Computed values

When Cs2PdS2 [#36] (-3.6% biaxial strain in the (100) plane, other dimensions held) is calculated with GGA-PBEsol, the mean biaxial stress (tension positive) is -3.223 GPa.

We ran PET-MAD-S 1.6 (machine-learned potential) on Ti2S [#194] and found that its B0 is 125 GPa.

When GaAl3BP5 [#160] (+1% biaxial strain in the (10-10) plane) is calculated with HSE, the calculated band gap is 1.8 eV.

When NaScBi2O6 [R3] is calculated with TM (remark: doubtful: the cell isn't fully relaxed), the atomic volume is 14 Å³ per atom.

When AgInS2 (R-3m) is measured, the volume is 19.76 Å³/atom (diffraction). When silver indium disulfide [#40] is calculated with GGA-PBEsol, the atomic volume is 24 Å³ per atom.

In experiments on C18H12 (C2/c), the optical gap is 3.3 eV (20 K, transmission EELS). We ran HSE06+D3 on chrysene (C18H12) and found that its calculated band gap is 3.2 eV.

When Ca2IrNi3P4 [P-4m2] is calculated with PBEsol+DMFT, the maximum dynamically screened moment of a d shell in the paramagnetic state is 0.161 μB, the largest equal-time local magnetic moment of any d shell is 1.001 μB and the quasiparticle mass enhancement is 1.175.

We ran PET-OMat-S (machine-learned potential) on Cs2CaMn2Te4 [#12] (+1.6% biaxial strain in the (010) plane) and found that its atomic volume is 39 Å³ per atom.

When thortveitite-type indium pyrosilicate (-4.5% biaxial strain in the (010) plane, other dimensions held) is calculated with HSE06+BSE, the refractive index at 589 nm including excitonic effects is 1.828.

When Mg3MoN4 [#31] (+0.75% biaxial strain in the (010) plane) is calculated with MS-B86bl, the calculated band gap is 3.4 eV.

We ran SevenNet-0+D3(BJ) (machine-learned potential) on ordered ZnS0.5Se0.25Te0.25 [#156] (+2% uniaxial strain along [0001]) and found that its total energy per atom referenced to zero strain is 2.238 meV/atom and its tension-positive uniaxial stress is 1.606 GPa.

When MgGa2Te4 [#39] is calculated with PET-OMat-S (machine-learned potential), the B0 is 25 GPa.